{"compound": "Co7Rh", "space_group": "Imm2", "method": "r²SCAN", "formation energy [eV/atom]": 0.01}
{"compound": "YSc2Pd3", "space_group": "No. 123", "system": "10 GPa", "method": "r²SCAN", "volume per atom [Å³ per atom]": 17.7}
{"compound": "SiSn", "space_group": "F-43m", "system": "+0.75% biaxial strain in the (111) plane", "method": "GLLB-SC", "conduction-band effective mass [m₀]": 0.14}
{"compound": "lithium tantalate (LiTaO3)", "space_group": "No. 62", "system": "6 GPa", "experimental value": "LiTaO3 (R3c) at ambient pressure: smallest direct gap = 4.9 eV (298 K)", "method": "TASK", "theoretical Eg (direct) [eV]": 4.096}
{"compound": "PtNi7B4", "space_group": "No. 35", "method": "r²SCAN", "bulk modulus [GPa]": 275}
{"compound": "V7Mo2", "space_group": "No. 12", "method": "PET-OMat-S (machine-learned potential)", "volume per atom [Å³ per atom]": 13.9}
{"compound": "Na2HfCl4Br2", "space_group": "No. 12", "method": "PBEsol", "formation energy [eV/atom]": -1.76}
{"compound": "Cd4GeSiO8", "space_group": "No. 10", "method": "r²SCAN", "remark": "doubtful", "hole conductivity effective mass (directional harmonic mean) [m₀]": 2.650}
{"compound": "Ge6Se5Te", "space_group": "No. 12", "system": "4 GPa", "method": "MS2", "volume per atom [Å³ per atom]": 21.2}
{"compound": "TaSi5C6", "space_group": "No. 115", "method": "r²SCAN", "elastic stiffness c33 [GPa]": 380.3, "elastic stiffness c44 [GPa]": 146.3, "Voigt-Reuss-Hill Poisson ratio ν_VRH": 0.243, "polycrystalline longitudinal sound velocity [km/s]": 9.004, "polycrystalline transverse sound velocity [km/s]": 5.247, "elastic Debye temperature θD [K]": 779.3}
{"compound": "CrPt6As", "space_group": "No. 123", "method": "optB88-vdW", "near-Fermi-level density of states (DOS, window half-width ≈ 0.2 eV) [states/eV per atom]": 1.105, "DOS spin polarization near EF [%]": 38.19, "max. atomic spin moment ms [μB]": 3.106}
{"compound": "C22H18O2", "space_group": "No. 2", "system": "2 GPa", "method": "SG4", "remark": "doubtful", "hole conductivity effective mass (directional harmonic mean) [m₀]": 3.634}
{"compound": "Pd3Sb", "space_group": "No. 221", "method": "PET-OMat-S (machine-learned potential)", "Hill-averaged shear modulus GH [GPa]": 34.00, "VRH-averaged elastic modulus E [GPa]": 94.48, "elastic stiffness c11 [GPa]": 176.4, "elastic stiffness c12 [GPa]": 125.5, "elastic stiffness c44 [GPa]": 41.27, "Voigt-Reuss-Hill Poisson ratio ν_VRH": 0.390}
{"compound": "trimethylamine borane (C3H12BN)", "space_group": "No. 160", "method": "HSE06+D3(BJ)", "remark": "doubtful", "conduction-band effective mass [m₀]": 0.86}
{"compound": "C4H4AlI3N2", "space_group": "No. 2", "method": "rVV10", "remark": "doubtful", "hole conductivity effective mass (directional harmonic mean) [m₀]": 1.596}
{"compound": "CClF3", "space_group": "Cmc21", "system": "at 3 GPa", "method": "HSE06+D3", "theoretical Eg (direct) [eV]": 8.826}
{"compound": "BeCdPb2As4", "space_group": "No. 82", "system": "ε_[110] = -1.2%, uniaxial", "method": "r²SCAN", "a-axis lattice constant [Å]": 5.894, "unit-cell edge length c [Å]": 12.15, "D_calc [g/cm³]": 6.575, "average nearest-neighbour interatomic distance [Å]": 2.433, "shortest center-to-vertex distance in the Cd coordination polyhedron [Å]": 2.629, "longest Cd–X distance (X = first-shell neighbor) [Å]": 2.632}
{"compound": "RuIr7", "space_group": "No. 225", "method": "PET-OMat-S (machine-learned potential)", "bulk modulus [GPa]": 329}
{"compound": "Ti2TaOs", "space_group": "P4/mmm", "method": "MACE-MPA-0 (machine-learned potential)", "Hill-averaged shear modulus GH [GPa]": 71.23, "VRH-averaged elastic modulus E [GPa]": 189.7, "elastic stiffness c11 [GPa]": 284.8, "elastic stiffness c12 [GPa]": 139.5, "elastic stiffness c13 [GPa]": 136.5, "elastic stiffness c33 [GPa]": 291.7}
{"compound": "Mg2Zn3S2Te3", "space_group": "No. 160", "method": "r²SCAN", "volume per atom [Å³ per atom]": 26.5}
{"compound": "Au5In2Sn2", "space_group": "No. 164", "system": "2 GPa", "method": "PBEsol+D3(BJ)", "remark": "doubtful", "near-Fermi-level density of states (DOS, window half-width ≈ 0.2 eV) [states/eV per atom]": 0.296}
{"compound": "Cd3Hg2Se4Te", "space_group": "No. 160", "method": "HSE06", "theoretical energy gap [eV]": 0.29}
{"compound": "Ba2UZnO6", "space_group": "No. 225", "system": "+4.5% (001) biaxial strain, out-of-plane dimension fixed", "experimental value": "unstrained Ba2UZnO6 (Fm-3m): highest zone-centre phonon = 762 cm⁻¹ (powder, Raman)", "method": "PBEsol", "remark": "without LO-TO splitting", "maximum zone-center phonon frequency (no LO-TO splitting) [1/cm]": 682}
{"compound": "La4ZnCd2HgSi4", "space_group": "No. 5", "system": "1.5 GPa", "method": "PBEsol", "near-Fermi-level density of states (DOS, window half-width ≈ 0.4 eV) [states/eV per atom]": 0.622}